Relaxed structures from a DFT study of interstitial Ag in PbZrO3 (Pbam)

They can include metastable forms and reference structures, such as a clean host or a free molecule. Learned potentials proposed many of the starting structures, and made any amorphous part.

A periodic cell (AgO48Pb16Zr16, charge +3), relaxed in r2SCAN:
81
Lattice="-5.9157 0 8.2202 5.9157 0 8.2202 0 11.8259 0" pbc="T T T"
O -0.124 8.975 1.693
O 0.188 2.818 1.896
Zr -1.412 7.406 2.034
Zr 1.442 4.531 2.122
O -0.052 5.886 2.236
Zr 1.473 10.318 2.179
O -0.008 11.809 2.433
Pb 1.239 1.474 3.949
Pb -1.76 4.465 3.96
O -1.327 1.907 4.063
O 1.624 4.09 4.125
O -1.624 7.734 4.089
O 1.319 9.929 4.151
Pb 1.754 7.4 4.301
Pb -1.24 10.361 4.259
O -2.959 0.002 5.795
O 0.017 0.028 5.775
O 2.949 5.922 5.832
Zr -1.472 1.512 6.039
O -2.944 5.896 5.955
O 0.061 5.962 5.97
O 2.95 0.014 6.112
Zr -1.452 7.308 6.095
Zr 4.37 1.449 6.181
Zr 1.409 4.431 6.179
Zr 1.546 10.388 6.176
O -0.203 9.022 6.31
O -2.825 3.016 6.427
O 3.164 3.127 6.363
O 2.77 8.724 6.354
O -3.085 8.815 6.44
O 0.115 2.864 6.529
Ag -2.963 0 8.216
O -1.311 1.179 8.217
O 4.793 1.241 8.219
Pb 1.196 1.49 8.239
Pb -4.764 2.062 8.23
Pb -1.772 4.224 8.221
O -4.359 4.458 8.216
Pb 4.159 4.458 8.232
O 1.776 4.797 8.218
O 4.125 7.044 8.218
O -1.557 7.376 8.219
Pb 1.741 7.377 8.206
Pb -4.161 7.609 8.219
Pb -1.149 9.774 8.21
Pb 4.727 10.386 8.208
O -4.609 10.643 8.218
O 1.134 10.563 8.215
O 0.081 2.891 9.9
O -2.853 2.992 9.992
O 3.1 3.067 10.036
O -3.105 8.797 10.012
O 2.726 8.681 10.095
O -0.23 9.042 10.133
Zr 4.364 1.453 10.261
Zr 1.414 4.425 10.261
Zr -1.449 7.299 10.333
Zr 1.542 10.388 10.254
O 2.992 11.789 10.322
Zr -1.475 1.514 10.402
O -2.94 5.894 10.473
O 0.105 6.003 10.459
O 0.036 0.045 10.634
O 2.984 5.882 10.603
O -2.946 11.815 10.639
Pb 1.744 7.403 12.098
Pb -1.245 10.35 12.149
O 1.631 4.086 12.314
O -1.626 7.739 12.343
O 1.313 9.934 12.281
O -1.318 1.896 12.375
Pb 1.246 1.482 12.516
Pb -1.757 4.446 12.539
O -0.025 11.791 14.02
O -0.095 5.843 14.203
Zr 1.439 4.533 14.323
Zr 1.473 10.314 14.252
Zr -1.414 7.412 14.401
O 0.221 2.792 14.529
O -0.095 8.95 14.75

A periodic cell (AgO48Pb16Zr16, charge -1), relaxed in r2SCAN with forces of up to 0.16 eV/Å left:
81
Lattice="-5.9157 0 8.2202 5.9157 0 8.2202 0 11.8259 0" pbc="T T T"
O 0.064 2.956 1.771
O 0.224 6.173 1.846
O -0.249 9.077 1.906
Zr 1.457 4.428 2.143
O 0.083 0.086 2.174
Pb 0.985 0.989 4.106
O -1.324 1.671 4.104
Ag 2.784 2.938 4.108
Pb -1.702 4.404 4.105
O 0.689 4.934 4.1
Pb 1.542 7.158 4.093
O -1.421 7.6 4.101
Pb -1.224 10.026 4.115
O 1.229 10.233 4.103
O 3.032 5.87 5.743
O -2.802 5.773 5.837
O 0.069 0.071 6.025
O -2.934 11.754 6.022
O 3.017 11.753 6.038
Zr 1.455 4.435 6.064
O -3.139 8.685 6.103
Zr -1.579 1.43 6.169
Zr 4.423 1.433 6.218
Zr -1.447 7.33 6.21
Zr -4.383 10.315 6.17
Zr 1.565 10.292 6.185
O 2.751 8.678 6.267
O -0.247 9.072 6.291
O -2.873 2.987 6.443
O 0.067 2.953 6.442
O 0.214 6.159 6.362
O 3.035 2.925 6.673
Pb 1.252 1.56 8.066
Pb -1.2 10.332 8.15
O -1.221 1.065 8.206
O 4.699 1.074 8.221
Pb -1.723 4.346 8.191
Pb 4.192 4.355 8.235
O -4.107 4.833 8.236
O 1.818 4.837 8.187
O 4.073 7.146 8.204
O -1.837 7.165 8.222
Pb 1.577 7.241 8.155
O -4.681 10.563 8.208
O 1.228 10.551 8.217
Pb -4.337 7.237 8.276
Pb 4.718 10.338 8.28
Pb -4.667 1.546 8.365
O -2.881 2.924 9.748
O 0.096 2.897 9.955
O 3.034 2.981 9.975
O -0.24 9.076 10.034
Zr -1.487 1.437 10.212
Zr 1.444 4.429 10.246
O 0.102 6.01 10.216
Zr 4.469 7.334 10.215
Zr -1.447 7.451 10.247
O -3.169 8.675 10.167
Zr -4.35 10.293 10.241
Zr 4.338 1.435 10.261
O 2.765 8.676 10.314
Zr 1.538 10.322 10.257
O -2.883 11.743 10.392
O 3 11.741 10.39
O 0.072 0.016 10.623
O 3.123 5.766 10.588
O -2.882 5.871 10.678
Pb 1.155 1.44 12.347
O -1.224 1.679 12.323
O 1.468 4.14 12.32
Pb -1.325 4.961 12.323
Pb 1.768 7.493 12.32
O -1.318 7.599 12.324
O 1.235 9.953 12.322
Pb -1.149 10.388 12.307
O 0.061 0.005 14.023
Zr 1.442 4.429 14.401
O 0.084 5.991 14.428
Zr -1.449 7.452 14.399
O -0.222 9.056 14.631
O 0.112 2.878 14.666

A periodic cell (AgO48Pb16Zr16, charge -1), relaxed in r2SCAN with forces of up to 0.14 eV/Å left:
81
Lattice="-5.9157 0 8.2202 5.9157 0 8.2202 0 11.8259 0" pbc="T T T"
O 0.136 2.924 1.743
Zr -1.413 7.422 2.036
O -0.191 9.024 1.98
O 0.041 5.972 2.179
O 0.031 0.03 2.373
Pb -1.139 10.383 4.045
Ag 2.89 0.285 4.097
O -2.139 1.36 4.087
Pb 0.84 1.9 4.105
O 1.659 4.166 4.099
Pb -1.828 4.548 4.133
Pb 1.777 7.492 4.056
O -1.685 7.747 4.095
O 1.409 9.976 4.093
O -2.94 5.889 5.741
O -0.001 0.005 5.831
O 2.98 5.917 5.809
O -0.029 5.912 6.002
Zr -1.533 1.473 6.081
Zr -1.419 7.436 6.149
Zr 4.434 1.512 6.18
Zr 1.44 4.525 6.196
O -0.13 8.966 6.245
Zr -4.379 10.393 6.198
Zr 1.497 10.369 6.175
O -2.796 3.079 6.426
O 3.153 3.106 6.442
O -3.157 8.716 6.379
O 2.762 8.72 6.384
O -2.875 11.742 6.355
O 3.133 11.665 6.443
O 0.163 2.909 6.477
O -1.135 1.155 8.181
O 4.783 1.154 8.232
Pb -4.676 1.548 8.237
Pb 1.23 1.554 8.201
Pb -1.708 4.355 8.174
Pb 4.195 4.365 8.249
O -4.138 4.857 8.187
O 1.789 4.86 8.225
O -1.776 7.099 8.199
O 4.149 7.098 8.217
Pb -4.175 7.487 8.2
Pb 1.729 7.511 8.193
O -4.801 10.532 8.214
Pb -1.376 10.52 8.202
O 1.126 10.529 8.203
Pb 4.516 10.523 8.194
O 0.116 2.933 9.912
O -2.803 3.062 9.936
O 3.076 3.035 9.955
O -2.751 11.634 9.976
O -3.204 8.676 10.053
O 2.717 8.674 10.057
O 3.109 11.67 10.07
Zr -1.48 1.514 10.239
Zr -4.458 4.514 10.224
Zr -1.426 7.383 10.231
O -0.206 9.038 10.24
Zr -4.409 10.373 10.227
Zr 1.533 10.399 10.218
Zr 4.382 1.478 10.328
Zr 1.427 4.471 10.268
O 0.046 5.973 10.418
O 0.138 0.122 10.518
O -2.902 5.89 10.599
O 3.016 5.864 10.676
Pb 1.24 1.47 12.342
O -1.168 1.936 12.316
O 1.622 4.061 12.317
Pb -1.796 4.494 12.349
Pb 1.83 7.454 12.284
O -1.688 7.735 12.313
Pb -0.969 10.067 12.332
O 1.453 10.131 12.315
O 0.083 0.071 14.095
O -0.022 5.907 14.216
Zr 1.418 4.474 14.372
Zr -1.438 7.386 14.4
O -0.173 9.004 14.372
O 0.163 2.881 14.704

A periodic cell (AgO96Pb32Zr32, charge -1), relaxed in r2SCAN:
161
Lattice="0 11.8259 -8.2202 0 -11.8259 -8.2202 -11.8314 0 -8.2202" pbc="T T T"
O -11.699 0.113 -22.283
O -10.466 -1.802 -20.55
Pb -10.617 1.434 -20.542
O -10.234 4.07 -20.549
O -5.876 0.042 -18.887
O -11.711 0.102 -18.82
O -11.815 -5.88 -18.647
O -8.779 -0.069 -18.595
Zr -10.413 -7.363 -18.486
Zr -10.284 -1.441 -18.47
Zr -7.439 1.484 -18.496
Zr -10.419 4.468 -18.497
O -9.117 -3.144 -18.279
O -6.121 -2.802 -18.348
O -11.665 -8.967 -18.242
O -5.736 2.848 -18.235
O -8.715 3.078 -18.237
O -11.686 2.891 -18.134
Pb -10.597 -10.3 -16.465
Pb -7.656 -7.461 -16.451
O -10.697 -1.246 -16.463
O -4.787 -1.194 -16.451
O -7.085 1.133 -16.452
Pb -10.098 7.456 -16.459
O -10.054 -6.99 -16.441
O -7.713 -4.758 -16.44
Pb -10.101 -4.372 -16.42
Pb -7.211 -1.395 -16.384
Pb -10.601 1.533 -16.406
Pb -4.711 1.557 -16.423
Pb -7.657 4.369 -16.428
O -10.056 4.833 -16.438
O -7.715 7.062 -16.437
O -10.701 10.584 -16.415
O -11.698 -8.921 -14.749
O -5.772 2.895 -14.705
O -8.727 3.064 -14.694
O -2.773 3.088 -14.673
O -8.724 -8.757 -14.649
O -9.09 -3.131 -14.609
O -3.223 -3.148 -14.604
O -6.131 -2.792 -14.58
O -2.735 -0.212 -14.629
O -8.805 -0.101 -14.554
O -11.675 2.871 -14.645
O -9.12 8.679 -14.601
O -0.263 -2.754 -14.478
Zr -7.438 -10.34 -14.381
Zr -10.416 -7.361 -14.378
Zr -4.488 -7.368 -14.378
Zr -7.34 -4.435 -14.388
Zr -10.318 -1.46 -14.404
Zr -4.402 -1.45 -14.415
Zr -1.475 1.51 -14.411
Zr -10.41 4.463 -14.39
Zr -4.48 4.512 -14.425
Zr -7.345 7.416 -14.395
Zr -10.284 10.387 -14.407
Zr -7.48 1.459 -14.331
O -8.767 11.746 -14.286
O -5.897 -5.886 -14.224
O -5.915 5.946 -14.248
O -11.807 5.954 -14.235
O -5.932 0.004 -14.078
O -8.863 -5.923 -13.986
O -2.917 -5.94 -13.994
O -11.785 0.045 -14.046
O -8.837 5.872 -13.974
O -2.953 5.918 -14.027
Pb -7.074 -1.45 -12.359
Pb -4.742 -10.367 -12.324
O -7.232 -9.977 -12.329
O -4.269 -7.751 -12.329
Pb -1.799 -7.367 -12.325
Pb -7.726 -7.343 -12.318
Pb -10.024 -4.374 -12.341
Pb -4.141 -4.389 -12.337
O -7.56 -4.062 -12.329
O -1.665 -4.069 -12.33
O -4.587 -1.851 -12.33
O -10.371 -1.713 -12.329
Pb -1.013 -1.734 -12.325
Ag -3.05 0.324 -12.329
O -8.104 1.4 -12.332
Pb -10.563 1.515 -12.316
Pb -5.118 1.908 -12.327
O -1.087 1.945 -12.329
O -10.189 4.06 -12.329
O -4.29 4.153 -12.329
Pb -7.74 4.542 -12.318
Pb -1.788 4.496 -12.321
Pb -10.019 7.414 -12.332
Pb -4.126 7.427 -12.333
O -7.581 7.746 -12.331
O -4.543 10.011 -12.331
Pb -7.063 10.345 -12.337
O -8.873 -5.918 -10.669
O -2.924 -5.935 -10.663
O -8.844 5.878 -10.687
O -11.804 0.029 -10.612
O -5.946 -0.005 -10.579
O -2.964 5.926 -10.633
O -5.915 -5.902 -10.434
O -5.928 5.933 -10.411
O -0.024 5.915 -10.445
Zr -1.535 -10.358 -10.296
Zr -4.489 -7.366 -10.279
Zr -1.442 -4.456 -10.251
Zr -7.341 -4.429 -10.273
Zr -10.316 -1.463 -10.256
Zr -7.482 1.453 -10.328
Zr -7.346 7.42 -10.264
Zr -1.425 7.413 -10.278
Zr -4.398 10.37 -10.277
O -0.258 -2.759 -10.185
Zr -4.411 -1.453 -10.247
Zr -1.478 1.508 -10.246
Zr -4.482 4.511 -10.233
O -0.171 8.998 -10.197
O -6.103 -2.818 -10.051
O -8.845 -0.062 -10.099
O -2.785 -8.742 -9.981
O -9.074 -3.115 -10.036
O -3.21 -3.138 -10.049
O -2.744 -0.208 -10.026
O -5.766 2.89 -9.955
O -8.713 3.079 -9.975
O -2.763 3.098 -9.993
O -3.17 8.728 -10.031
Pb -7.202 -1.405 -8.268
Pb -1.326 -1.404 -8.281
O -1.14 -10.7 -8.233
Pb -1.72 -7.455 -8.224
O -4.141 -6.996 -8.233
O -1.764 -4.722 -8.218
Pb -4.2 -4.348 -8.214
O -4.786 -1.183 -8.205
O -7.085 1.137 -8.206
O -1.141 1.127 -8.205
Pb -4.714 1.553 -8.232
Pb -1.718 4.373 -8.207
O -4.138 4.832 -8.205
O -1.77 7.103 -8.22
Pb -4.196 7.472 -8.234
Pb -1.318 10.422 -8.167
O -2.789 3.08 -6.458
O -3.176 -3.103 -6.409
O -5.743 2.856 -6.425
O -6.133 -2.79 -6.318
Zr -1.424 -4.414 -6.161
O -0.179 -2.818 -6.236
Zr -4.392 -1.453 -6.163
Zr -1.44 7.371 -6.187
O -2.916 -0.035 -6.081
Zr -1.531 1.471 -6.14
O -0.004 -5.893 -5.995
O -5.868 0.048 -5.772
O -1.714 -4.071 -4.109
Pb -1.121 -1.49 -4.11
O -1.471 1.822 -4.109
O -2.933 -0.024 -2.14

A periodic cell (AgO48Pb16Zr16, charge -3), relaxed in r2SCAN with forces of up to 0.12 eV/Å left:
81
Lattice="-5.9157 0 8.2202 5.9157 0 8.2202 0 11.8259 0" pbc="T T T"
O 0.219 2.773 1.818
O -0.023 8.86 1.785
O -0.212 5.729 1.919
Zr 1.442 4.449 2.024
Zr -1.447 7.41 2.046
O -0.078 11.778 2.488
Pb 1.107 1.368 4.094
O -1.294 1.894 4.115
O 1.256 4.328 4.117
Pb -1.604 4.377 4.086
Pb 1.642 7.36 4.114
O -1.3 7.599 4.115
O 1.309 9.985 4.115
Pb -1.13 10.299 4.129
O -0.068 11.785 5.749
O -3.085 6.016 5.788
O -3.086 0.148 6.001
O 2.635 6.202 6.041
O 2.848 0.097 6.064
Zr -1.543 1.504 6.195
Zr 4.393 1.481 6.205
Zr 1.438 4.448 6.203
Zr -1.448 7.406 6.183
Zr 1.532 10.345 6.207
Zr -4.366 10.359 6.166
O -0.192 5.752 6.323
O -2.983 8.89 6.334
O 0.193 2.799 6.443
O 3.059 3.037 6.427
O -2.72 3.121 6.435
O -0.037 8.876 6.433
O 2.958 8.967 6.549
Pb 4.708 10.301 8.024
Pb 1.697 7.278 8.148
O -1.214 1.147 8.206
O 4.707 1.164 8.244
Pb -4.621 1.542 8.23
Pb 1.281 1.531 8.209
Pb -1.549 4.575 8.249
Pb 4.368 4.58 8.196
O -4.15 4.716 8.183
O -1.843 7.077 8.231
O 4.074 7.069 8.222
O -4.689 10.715 8.221
O 1.223 10.708 8.231
O 1.788 4.723 8.27
Pb -4.217 7.288 8.294
Pb -1.204 10.302 8.421
O -2.959 8.967 9.908
O -2.845 3.044 10.015
O 3.231 3.151 10.034
O -0.144 5.784 9.958
O 0.278 2.706 10.117
O -0.065 8.851 10.079
O 2.943 8.898 10.123
Zr -1.516 1.481 10.246
Zr -4.386 10.344 10.242
Zr 4.371 1.498 10.253
Zr 1.51 4.424 10.344
Zr 1.551 10.361 10.287
O -3.079 0.108 10.397
O 2.823 0.156 10.439
O -3.284 6.201 10.41
Zr -1.493 7.413 10.364
O -0.213 11.617 10.376
O 2.826 6.022 10.669
O -1.296 1.445 12.335
Ag -2.399 3.598 12.335
O 2.089 3.711 12.334
Pb -0.512 5.387 12.334
Pb 1.752 7.428 12.332
O -2.055 8.104 12.336
O 1.24 10.245 12.336
Pb -1.256 10.546 12.333
Pb 1.267 1.511 12.357
Zr 1.511 4.426 14.323
Zr -1.495 7.415 14.302
O -0.212 11.617 14.294
O 0.276 2.701 14.533
O -0.068 8.854 14.602
O -0.138 5.795 14.703

A periodic cell (AgO96Pb32Zr32, charge -3), relaxed in r2SCAN with forces of up to 0.10 eV/Å left:
161
Lattice="0 11.8259 -8.2202 0 -11.8259 -8.2202 -11.8314 0 -8.2202" pbc="T T T"
O -8.965 0.085 -22.527
O -10.511 -1.793 -20.55
Pb -10.695 1.389 -20.557
O -10.569 4.203 -20.55
O -6.071 -0.186 -18.659
O -8.957 0.078 -18.571
Zr -10.376 -7.376 -18.475
Zr -10.289 -1.472 -18.474
Zr -7.435 1.478 -18.471
Zr -10.412 4.471 -18.497
O -8.977 -2.998 -18.275
O -5.629 2.71 -18.335
O -5.982 -2.944 -18.151
O -11.642 2.814 -18.183
O -8.741 3.066 -18.205
Pb -10.074 7.383 -16.558
O -10.061 -7.068 -16.454
Pb -7.087 -1.504 -16.513
Pb -10.552 1.556 -16.485
Pb -7.528 4.555 -16.521
Pb -10.548 -10.269 -16.394
Pb -7.522 -7.27 -16.362
O -7.739 -4.765 -16.449
O -10.681 -1.07 -16.438
O -4.68 -1.131 -16.423
O -1.184 1.121 -16.43
O -7.104 1.184 -16.43
Pb -4.673 1.495 -16.435
O -10.055 4.758 -16.426
O -7.738 7.06 -16.432
Pb -10.073 -4.437 -16.329
O -8.973 -2.923 -14.783
O -11.633 -9.019 -14.687
O -8.739 -8.757 -14.676
O -6.013 -5.999 -14.72
O -3.072 -3.037 -14.634
O -6.046 -2.878 -14.572
O -11.598 2.778 -14.586
O -5.689 2.804 -14.637
O -8.969 8.836 -14.607
O -8.648 3.147 -14.511
O -2.713 3.154 -14.542
Zr -7.434 -10.347 -14.41
Zr -10.409 -7.353 -14.385
Zr -4.365 -1.46 -14.374
Zr -10.282 -1.431 -14.396
Zr -7.44 1.514 -14.395
Zr -1.523 1.478 -14.392
Zr -4.487 4.446 -14.392
Zr -10.375 4.452 -14.405
Zr -7.343 7.401 -14.378
Zr -10.288 10.352 -14.406
Zr -4.403 -7.41 -14.326
Zr -7.401 -4.378 -14.32
O -6 5.835 -14.31
O -9.157 -5.647 -14.216
O -2.967 0.046 -14.232
O -8.91 0.078 -14.197
O -5.916 0.022 -14.075
O -3.001 -5.865 -13.992
O -0.022 0.013 -13.952
O -8.925 5.972 -13.98
O -3.069 6.004 -14.026
O -7.228 -10.386 -12.33
Pb -4.624 -10.338 -12.325
Ag -8.26 -8.2 -12.331
O -3.814 -8.133 -12.329
Pb -1.624 -7.476 -12.337
Pb -6.391 -6.394 -12.331
Pb -10.15 -4.432 -12.328
Pb -4.091 -4.389 -12.33
O -1.306 -4.115 -12.33
O -7.973 -3.679 -12.331
O -10.512 -1.827 -12.33
O -4.601 -1.69 -12.329
Pb -1.139 -1.505 -12.327
Pb -7.132 -1.35 -12.328
Pb -4.754 1.452 -12.336
Pb -10.66 1.55 -12.331
O -7.173 1.834 -12.33
O -1.288 1.908 -12.329
O -10.254 4.101 -12.33
O -4.353 4.121 -12.329
Pb -7.708 4.434 -12.331
Pb -1.712 4.395 -12.348
Pb -4.117 7.329 -12.328
Pb -10.046 7.362 -12.326
O -7.489 7.745 -12.33
O -4.647 10.072 -12.33
Pb -7.109 10.518 -12.329
O -2.998 -5.868 -10.666
O -0.018 0.015 -10.707
O -8.923 5.97 -10.678
O -5.911 0.027 -10.582
O -3.068 6.005 -10.627
O -8.908 0.076 -10.463
O -9.154 -5.649 -10.442
O -2.958 0.038 -10.426
Zr -4.402 -7.41 -10.334
O -0.027 -5.95 -10.349
Zr -7.4 -4.379 -10.341
Zr -1.397 -4.444 -10.287
Zr -4.364 -1.458 -10.286
Zr -10.281 -1.431 -10.263
Zr -7.44 1.515 -10.265
Zr -1.522 1.481 -10.269
Zr -4.483 4.444 -10.27
O -5.997 5.839 -10.346
O -0.174 5.786 -10.309
Zr -7.342 7.4 -10.282
Zr -1.451 7.38 -10.264
Zr -4.375 10.345 -10.271
Zr -1.514 -10.359 -10.246
O -6.048 -2.877 -10.088
O -11.603 2.781 -10.072
O -8.654 3.143 -10.148
O -2.726 3.141 -10.103
O -2.696 -8.718 -9.968
O -3.075 -3.04 -10.021
O -0.175 -2.798 -9.996
O -5.699 2.813 -10.014
O -3.069 8.806 -10.02
O -0.119 8.943 -10.02
O -6.009 -5.997 -9.943
O -8.976 -2.926 -9.88
Pb -4.215 -4.442 -8.267
Pb -1.675 4.432 -8.263
Pb -1.675 -7.391 -8.18
O -4.086 -7.1 -8.23
O -1.788 -4.792 -8.227
Pb -1.224 -1.56 -8.201
O -10.68 -1.068 -8.222
O -4.679 -1.133 -8.237
O -1.183 1.118 -8.228
O -7.107 1.18 -8.229
Pb -4.674 1.497 -8.233
O -4.086 4.73 -8.207
O -1.79 7.039 -8.211
Pb -4.213 7.377 -8.174
Pb -1.223 10.263 -8.241
Pb -7.086 -1.504 -8.146
O -5.977 -2.949 -6.51
O -2.688 3.116 -6.465
O -3.066 -3.019 -6.422
O -0.115 -2.888 -6.419
O -0.17 9.025 -6.447
O -5.629 2.711 -6.33
Zr -1.451 -4.444 -6.176
Zr -4.374 -1.481 -6.169
Zr -1.515 1.465 -6.193
Zr -1.396 7.383 -6.153
O -0.186 -6.052 -6.121
O -0.031 5.87 -6.092
O -6.074 -0.19 -6.002
O -3.046 0.095 -5.998
O -0.068 -0.052 -5.78
O -1.638 -4.12 -4.11
Pb -1.126 -1.457 -4.107
O -1.32 1.849 -4.109
O -0.068 -0.052 -2.438
O -3.047 0.096 -2.221

A periodic cell (AgO48Pb16Zr16, charge -3), relaxed in r2SCAN with forces of up to 0.25 eV/Å left:
81
Lattice="-5.9157 0 8.2202 5.9157 0 8.2202 0 11.8259 0" pbc="T T T"
O 0.17 2.746 1.761
O -0.275 9.107 1.938
Zr 1.478 4.472 2.141
Zr -1.398 7.307 2.102
O 0.021 0.012 2.437
O 0.41 6.368 2.415
Pb -1.172 10.262 3.936
Pb 1.772 7.426 4.002
Pb 1.228 1.471 4.115
O -1.309 1.814 4.124
O 1.22 4.079 4.125
O -1.596 7.731 4.136
O 1.276 10.034 4.136
Pb -1.726 4.397 4.321
O 0.072 0.106 5.91
O -2.955 5.829 5.864
O -3.062 0.027 5.967
O -0.196 5.789 6.022
O 3.056 11.731 5.951
O 2.661 6.127 6.08
Zr -1.571 1.414 6.161
Zr 4.386 1.504 6.188
O 2.652 2.698 6.234
Zr 1.35 4.434 6.176
Zr -1.476 7.386 6.17
Zr 1.561 10.35 6.166
O -2.832 3.106 6.326
Ag 4.27 4.404 6.277
O -3.137 8.733 6.4
O -0.127 8.934 6.44
O 2.905 8.855 6.492
O -0.082 2.953 6.594
Pb 1.25 1.525 8.074
Pb -1.684 4.353 8.06
Pb -4.303 7.345 8.1
O -1.343 1.054 8.212
O 4.684 1.086 8.212
O 1.501 4.744 8.231
O -4.392 4.763 8.249
O -1.781 7.065 8.231
Pb 1.791 7.347 8.158
Pb 4.584 10.211 8.206
Pb -1.173 10.262 8.213
O -4.688 10.65 8.232
O 1.195 10.659 8.226
Pb -4.613 1.475 8.301
O 4.279 7.14 8.261
Pb 4.662 4.499 8.912
O 0.245 2.67 9.842
O -2.936 2.972 10.027
O -0.193 9.015 9.981
O 3.096 3.037 10.115
O 2.819 8.748 10.052
Zr 1.427 4.392 10.224
O -3.133 8.74 10.218
Zr 4.379 1.416 10.275
Zr -1.485 1.452 10.257
Zr -1.419 7.393 10.257
Zr 1.524 10.31 10.293
Zr -4.373 10.355 10.262
O 0.175 6.137 10.41
O 3.008 11.735 10.457
O -2.946 11.8 10.496
O 2.938 5.897 10.644
O -2.865 5.843 10.663
O -0.05 11.751 10.652
Pb -1.223 4.329 11.801
O -1.3 1.806 12.326
O 1.348 4.179 12.346
Pb 1.673 7.285 12.298
O 1.321 9.929 12.332
Pb -1.244 10.417 12.34
O -1.496 7.664 12.355
Pb 1.212 1.402 12.502
O -0.056 11.743 13.928
Zr 1.261 4.444 14.403
O 0.434 6.421 14.369
Zr -1.425 7.337 14.367
Zr 1.479 10.299 14.38
O 0.454 2.45 14.548
O -0.216 9.041 14.69

A periodic cell (AgO96Pb32Zr32, charge -3), relaxed in r2SCAN with forces of up to 0.10 eV/Å left:
161
Lattice="0 11.8259 -8.2202 0 -11.8259 -8.2202 -11.8314 0 -8.2202" pbc="T T T"
O -8.93 0.041 -22.433
Pb -10.667 1.493 -20.575
O -10.057 3.987 -20.572
O -10.535 -1.867 -20.548
O -5.907 -0.004 -18.898
O -8.879 -0.004 -18.682
Zr -10.386 -7.383 -18.518
O -11.812 -5.901 -18.463
Zr -10.3 -1.471 -18.491
Zr -7.457 1.468 -18.483
Zr -10.426 4.482 -18.483
O -9.042 -3.055 -18.261
O -6.113 -2.813 -18.275
O -8.69 3.078 -18.309
O -11.669 -8.987 -18.193
O -11.627 2.805 -18.24
O -5.748 2.822 -18.247
Pb -10.611 -10.298 -16.468
O -9.949 -7.129 -16.455
Pb -4.651 1.595 -16.451
Pb -7.583 4.469 -16.474
O -7.658 7.057 -16.459
Pb -7.552 -7.322 -16.421
O -7.695 -4.766 -16.419
Pb -10.111 -4.468 -16.45
Pb -7.168 -1.585 -16.441
O -10.663 -1.112 -16.446
O -4.716 -1.14 -16.44
O -7.122 1.125 -16.439
O -1.164 1.084 -16.446
Pb -10.612 1.577 -16.444
O -9.936 4.649 -16.434
Pb -10.126 7.33 -16.378
O -9.023 -3.023 -14.7
O -6.119 -2.801 -14.693
O -11.649 2.825 -14.692
O -5.685 2.754 -14.679
O -2.789 3.022 -14.721
O -11.598 -9.061 -14.627
O -8.648 -8.733 -14.619
O -8.971 8.829 -14.624
O -3.145 -3.093 -14.54
O -8.642 3.119 -14.496
Zr -7.46 -10.376 -14.405
Zr -10.368 -7.4 -14.446
Zr -4.496 -7.364 -14.412
O -5.949 -5.949 -14.442
Zr -4.394 -1.491 -14.401
Zr -10.303 -1.439 -14.404
Zr -1.534 1.424 -14.413
Zr -7.437 1.474 -14.404
Zr -10.383 4.45 -14.369
O -6.007 5.828 -14.389
Zr -7.341 7.363 -14.397
Zr -10.3 10.338 -14.378
Zr -7.37 -4.438 -14.299
Zr -4.462 4.425 -14.295
O -8.857 0.005 -14.219
O -2.997 0.005 -14.217
O -2.93 -5.97 -14.099
O -8.859 -5.925 -14.072
O -8.999 6.033 -14.119
O -3.035 5.967 -14.083
O -0.053 -0.064 -13.993
O -11.794 0.038 -14.003
O -5.925 -0.015 -13.933
Pb -4.777 -10.315 -12.366
Pb -1.837 -7.376 -12.372
Ag -11.818 -5.943 -12.357
Pb -7.493 4.342 -12.357
O -7.231 -9.991 -12.336
O -4.339 -7.677 -12.325
Pb -7.732 -7.476 -12.321
Pb -4.314 -4.362 -12.29
O -6.69 -4.259 -12.327
Pb -9.795 -4.173 -12.289
O -1.403 -4.191 -12.333
O -4.647 -1.907 -12.328
O -10.511 -1.814 -12.325
Pb -7.06 -1.452 -12.317
Pb -1.148 -1.475 -12.283
Pb -4.762 1.447 -12.348
Pb -10.687 1.476 -12.336
O -1.308 1.82 -12.338
O -7.173 1.891 -12.327
O -10.457 4.177 -12.335
O -5.147 4.2 -12.309
Pb -2.05 4.188 -12.309
Pb -10.014 7.343 -12.293
Pb -4.136 7.488 -12.274
O -7.538 7.681 -12.328
O -4.58 9.974 -12.333
Pb -7.059 10.35 -12.293
O -5.905 -0.001 -10.732
O -0.024 -0.026 -10.669
O -2.888 -5.998 -10.552
O -8.838 -5.936 -10.583
O -11.774 0.044 -10.645
O -3.005 5.924 -10.597
O -8.939 5.979 -10.574
O -8.838 -0.019 -10.426
O -2.948 -0.03 -10.447
Zr -1.528 -10.352 -10.273
Zr -4.486 -7.371 -10.251
Zr -1.436 -4.471 -10.288
Zr -7.353 -4.439 -10.33
Zr -4.391 -1.479 -10.251
Zr -7.439 1.481 -10.254
Zr -1.533 1.452 -10.253
Zr -4.485 4.424 -10.319
Zr -1.392 7.313 -10.306
Zr -7.351 7.365 -10.255
Zr -4.367 10.366 -10.259
O -5.872 -5.888 -10.232
Zr -10.297 -1.444 -10.249
O -8.683 3.083 -10.153
O -5.959 5.893 -10.227
O -3.189 -3.128 -10.134
O -2.811 3.034 -10.063
O -3.175 8.709 -10.062
O -2.83 -8.814 -10.046
O -9.048 -3.055 -9.977
O -6.134 -2.779 -9.968
O -0.204 -2.815 -10.005
O -0.228 9.014 -10.042
O -5.729 2.785 -9.938
O -0.009 5.886 -9.618
Pb -4.217 7.372 -8.263
Pb -1.72 -7.354 -8.242
O -4.162 -7.088 -8.187
O -1.849 -4.698 -8.218
Pb -4.227 -4.474 -8.182
Pb -7.176 -1.593 -8.19
Pb -1.231 -1.569 -8.216
O -10.668 -1.108 -8.215
O -4.721 -1.108 -8.225
O -7.101 1.102 -8.219
O -1.184 1.105 -8.219
Pb -4.668 1.58 -8.202
Pb -1.63 4.565 -8.166
O -4.175 4.714 -8.241
O -1.893 7.111 -8.229
Pb -1.22 10.232 -8.225
O -0.024 -5.957 -6.552
O -0.135 8.939 -6.488
O -3.127 -3.052 -6.445
O -6.06 -2.859 -6.423
O -0.203 -2.809 -6.401
O -5.713 2.784 -6.39
O -2.807 3.043 -6.294
Zr -1.453 -4.448 -6.17
Zr -4.375 -1.466 -6.182
Zr -1.535 1.478 -6.17
O -0.072 5.843 -6.247
Zr -1.453 7.377 -6.146
O -2.933 -0.018 -5.982
O -5.929 -0.022 -5.768
O -1.862 -3.914 -4.125
Pb -1.194 -1.477 -4.095
O -1.272 1.847 -4.105
O -2.893 -0.058 -2.236
